Computed values

[r2SCAN+rVV10 with HSE06 band edges] CuAl(10-1)/Cu3AsS4(110) stack (remark: this method failed a lab check: a barrier's change between two metals on one substrate): Schottky barrier height for electrons = 0.461 eV, Schottky barrier height for holes = 0.508 eV
[DFT-HSE06] calcium hafnium oxide CaHfO3 in R-3, no. 148: calculated bandgap = 6.67 eV
[DFT-r2SCAN] aluminum molybdenum oxide Al5MoO9 in P-3, no. 147: B0 = 248 GPa
[HSE06 with spin–orbit coupling] InxGa1−xAs (x = 0.6875)–In0.1875Al0.8125As0.5Sb0.5 heterointerface, (001) orientation, at the in-plane lattice constant of In0.75Al0.25As: CBO (In0.1875Al0.8125As0.5Sb0.5 − In0.6875Ga0.3125As) = 1.14 eV, VBO (In0.6875Ga0.3125As − In0.1875Al0.8125As0.5Sb0.5) = 0.00906 eV, calculated band gap of In0.6875Ga0.3125As = 0.405 eV, calculated band gap of In0.1875Al0.8125As0.5Sb0.5 = 1.55 eV
[DFT-r2SCAN] C16 Zr2Ni: G-modulus = 18 GPa, tensile modulus = 52 GPa [observed: Zr2Ni (I4/mcm): Young's modulus 76.82 GPa (polycrystal, film, nanoindentation)]
[r2SCAN+rVV10] Pnnm Pd2B(010) on P42/mnm SnO2(100): shortest distance across the interface = 1.32 Å, interface dipole barrier = -1.75 eV
[r2SCAN+rVV10 with HSE06 band edges] Fm-3m Pd(111) on Pbcm PbO(100) (remark: this method failed a lab check: a barrier's change between two metals on one substrate): Schottky barrier height for electrons = 1.11 eV, Schottky barrier height for holes = 1.79 eV [observed: Pd on PbO: Schottky barrier for electrons 0.96 eV (300 K)]
[r2SCAN+rVV10] Fm-3m NbN(100) on Pm-3n V3Ge(100), fit 2: work of separation (WoS) = 3.28 J m⁻², shortest distance across the interface = 1.93 Å, Φ(NbN) − Φ(V3Ge) = -0.701 eV
[r2SCAN+rVV10 with HSE06 band edges] RuO2(110)/SnO2(100) stack (remark: this method failed a lab check: a barrier's change between two metals on one substrate): Schottky barrier height for electrons = 0.529 eV, Schottky barrier height for holes = 2.32 eV
[r2SCAN+rVV10 with HSE06 band edges] KBr(100) deposited on SnTe(100): VBO (KBr − SnTe) = -3.24 eV, CBO (KBr − SnTe) = 2.02 eV
[r2SCAN+rVV10] KF(100) on a PdSe2(001) substrate: work of separation (WoS) = 0.234 J m⁻², shortest distance across the interface = 3.34 Å, interface dipole barrier = -0.332 eV
[DFT-r2SCAN] strontium hafnium oxide SrHfO3 in Pnma, no. 62: ρ_calc = 7.64 g/cm^3, decomposition energy (negative if stable) = -49 meV/atom, cohesive energy (E_coh) = 6.99 eV atom⁻¹ [observed: density 7.6 g/cm³ (orthorhombic perovskite)]
[DFT-r2SCAN] Sc-Ni-Bi compound Sc6Ni3Bi4 in P-4m2, no. 115, partner: MgO(001): work of adhesion to MgO(001) (r2SCAN) = 1.66 J m⁻²
[DFT-r2SCAN] Cd3GeO5 in P4/nmm, no. 129: net spin moment = 0.00 μB per atom
[r2SCAN+rVV10 with HSE06 band edges] TiW(110) [bcc (110)]/tetragonal ZrO2(100) stack (remark: this method failed a lab check: a barrier's change between two metals on one substrate): Schottky barrier height for electrons = 0.989 eV, Schottky barrier height for holes = 4.70 eV
[DFT-r2SCAN] NH4NaLi2Lu3Be2F17 in R3, no. 146: in-plane strain for the best match to the GaN(0001) substrate without symmetry breaking = 0.2 %, minimum matching area on GaN(0001) within 2% lattice mismatch = 26 Å², epitaxial strain on GaN(0001) (best simple symmetry-preserving lattice match) = 0.2 %, misfit strain for the best simple lattice match to GaN(0001) = 0.2 %